Q: What does HLE17 give for ZnCsSb (P6_3/mmc)?
A: The average electron effective mass is 0.05 m_e.

Task: estimate the HSE06 result for Y4Ba3O9 (R-3).
Answer: theoretical direct gap Eg,dir 5.014 eV
When Y4Ba3O9 (R3) is measured, the band gap is 5.59 eV (powder, diffuse reflectance).

Q: What does PET-MAD-S 1.6+D3(BJ) (machine-learned potential) give for Cd2SrF6 (P-31m)?
A: The second-order elastic constant C44 is 31.38 GPa, the VRH Poisson's ratio is 0.377, the vL (polycrystal) is 4.116 km/s, the polycrystalline transverse sound velocity is 1.832 km/s and the Debye temperature ΘD from the average sound velocity is 241.8 K.

Task: estimate the LDA result for ordered TlCd0.5Zn0.5F3 (P4/mmm) (at 8 GPa).
Answer: volume per atom 13.6 Å3/atom

Q: What does HSE06+D3(BJ) give for Sn2ZrS3Se3 (P3m1) (under biaxial strain of -0.5% in the (0001) plane)?
A: The theoretical direct gap Eg,dir is 1.450 eV, the strain energy is 0.579 meV atom⁻¹ and the mean in-plane normal stress in the tension-positive convention is -0.819 GPa.

Q: What does HLE16 give for VCu2LiSeS3 (Cm)?
A: The average electron effective mass is 3.37 m_e.

Q: What does r²SCAN+D3(BJ) give for HfSn4S6Se4 (P3m1) (+1.5% biaxial strain in the (0001) plane)?
A: The theoretical direct gap Eg,dir is 1.251 eV.

Task: estimate the r2SCAN result for AuAsO4 (C2/c).
Answer: one-third of the trace of the high-frequency dielectric tensor 3.972 and isotropically averaged refractive index n(λ → ∞) 1.993

Q: What does r2SCAN give for Ga2CuTa (P4/mmm)?
A: The e-ph resistivity at room temperature (I ∥ ab) is 8.657 micro-ohm cm, the phonon contribution to the c-axis resistivity at room temperature is 7.424 micro-ohm cm, the λep is 0.194 and the electron mean free path λ (300 K) is 20.49 nm.

Task: estimate the MACE-MPA-0 (machine-learned potential) result for LaK2RbI6 (R3).
Answer: shear modulus (VRH average) 2.48 GPa, modulus of elasticity (Hill average) 6.81 GPa, second-order elastic constant C11 13.52 GPa, second-order elastic constant C12 9.94 GPa, second-order elastic constant C13 6.90 GPa and second-order elastic constant C33 9.63 GPa

Q: What does PBEsol give for Ti2Si3C5 (P3m1)?
A: The second-order elastic constant C13 is 108.0 GPa, the second-order elastic constant C33 is 358.5 GPa, the second-order elastic constant C44 is 45.07 GPa, the VRH Poisson's ratio is 0.312, the vL (polycrystal) is 9.337 km/s and the polycrystalline transverse sound velocity is 4.878 km/s.

Q: What does HSE03 give for AlNbTaTi (F-43m)?
A: The theoretical energy gap is 0.00 eV.